DFT results

formula & space group & theory & remark & volume per atom [A^3/atom] & observed \\
\hline
BaZnOS & Cmc2$_1$ & SevenNet-0+D3(BJ) (machine-learned potential) & - & 21.5 & BaZnOS (Cmcm): volume 19.47 Å³/atom (240 K, diffraction) \\
Nb$_{12}$Fe$_2$PdRu & Fm$\bar{3}$ & r²SCAN & - & 16.7 & - \\
Pd$_2$Cu$_2$InSn & I4mm & SevenNet-0 (machine-learned potential) & - & 17.1 & - \\
TaWN & P4/nmm & r²SCAN & - & 12.4 & - \\
CaLa$_2$Ni$_4$Ga$_2$ & C2/m & r²SCAN & - & 19.3 & - \\
GaSF & R3m & r2SCAN+D3(BJ) & - & 19.0 & - \\
Ta$_3$VB$_4$ & Cm & PBEsol & - & 10.6 & - \\
Sc$_6$AlN$_7$ & C2/m & r²SCAN & - & 11.0 & - \\
Co$_2$GaGe$_2$ & P$\bar{3}$m1 & LDA & - & 13.0 & - \\
Ta$_2$NbSe$_6$H$_3$ & Cm & LDA & - & 16.1 & - \\
Ba3MoWO9 & R3c & PET-OMAD-S (machine-learned potential) & - & 14.5 & - \\
Hf2TiVTe8 & C2/m & r2SCAN+D3(BJ) & - & 28.4 & - \\
La3ScI4Br4 & Cm & r2SCAN+D3(BJ)-ATM & - & 36.5 & - \\
chalcopyrite AgInS$_2$ & I$\bar{4}$2d & PET-MAD-S 1.6 (machine-learned potential) & - & 24.6 & volume 24.16 Å³/atom (diffraction) \\
Y$_2$OS$_2$ & P2$_1$/c & PBEsol & - & 18.7 & volume 19.20 Å³/atom (293 K, diffraction) \\
Zr6TeSe5 & P-62m & PET-OMat-S (machine-learned potential) & - & 20.7 & - \\
ordered Ba$_{0.2}$Ca$_{0.8}$Te & C2/m & PET-OMat-S (machine-learned potential) & - & 35.1 & - \\
Y$_2$Sc$_2$Ag$_3$Hg$_5$ & P1 & PET-OMat-S (machine-learned potential) & - & 22.2 & - \\
HfTiFeIr & F-43m & MACE-MPA-0 (machine-learned potential) & - & 15.5 & - \\
Zr4Ru3Rh & Amm2 & HSE06 & - & 17.5 & - \\
Y$_2$Ag$_2$MgGa$_2$ & C2/m & SG4 & - & 20.6 & - \\
Mn$_2$In$_3$ & P4/m & PBEsol & not the ground state & 17.9 & - \\
Be$_3$ZnO$_4$ & I$\bar{4}$2m & r2SCAN+D3(BJ)-ATM & - & 7.9 & - \\
Sc2AgGa2 & C2/m & r²SCAN & - & 19.2 & - \\